Simulation summary

In2BPSb2 (I-4m2); DFT (LDA); volume 24.9 Å³/atom
BaFe2PAs (I4mm), uniaxial strain ∥ [100]: +0.75%; PET-OMat-S (machine-learned potential) (remark: without LO-TO splitting); highest zone-center phonon frequency 399 cm-1
VMo2 (P-3m1); DFT (r2SCAN); volume 14.8 Å³/atom
Ca2PdO4 (Cmmm); DFT-PBEsol; bulk modulus 103 GPa
Ta3NbVN5 (P3m1); DFT (LDA); density of states within about 0.2 eV of the Fermi level 0.086 states/eV per atom
Sr2CaAlN3 (P4/mmm); hybrid DFT (HSE06) (remark: doubtful: it includes the strain energy of another functional's geometry); formation energy -0.64 eV/atom
PtCd5 (Cmmm), on the lattice of PtAu5; hybrid DFT (HSE06) (remark: without LO-TO splitting); highest zone-center phonon frequency 192 cm-1
rhombohedral barium titanate (R3m), external pressure of 5 GPa; DFT (r2SCAN); lowest optical phonon at the zone centre (negative if imaginary) 135.1 cm⁻¹
Nb6Pt3CuNi2 (C2/m); hybrid DFT (HSE06); density of states within about 0.4 eV of the Fermi level 0.497 states/eV per atom; highest zone-centre vibration of the computed cell 274.0 cm⁻¹
Fr2CuAgTiS4 (C222), +2% [010] uniaxial strain, lateral dimensions fixed; DFT-PBEsol (remark: without LO-TO splitting); highest zone-center phonon frequency 418 cm-1
Mg2CdZnSe4 (Cm); DD-r2SCANH; theoretical band gap 3.25 eV
orthorhombic magnesium silicon nitride, uniaxial strain ∥ [100]: -2.4%; DFT (r2SCAN); lattice constant a 5.145 Å; lattice constant b 6.528 Å; lattice constant c 4.990 Å; density 3.186 g/cm³; mean distance to the nearest neighbour 1.817 Å; shortest distance from N to its first shell of neighbours 1.732 Å; vs observed: MgSiN2 (Pna21): a = 5.272, b = 6.473, c = 4.986 Å (300 K, time-of-flight neutron powder diffraction, on the paper's own axes); unstrained MgSiN2 (Pna21): density = 3.12 g/cm³ (X-ray density, X-ray powder diffraction)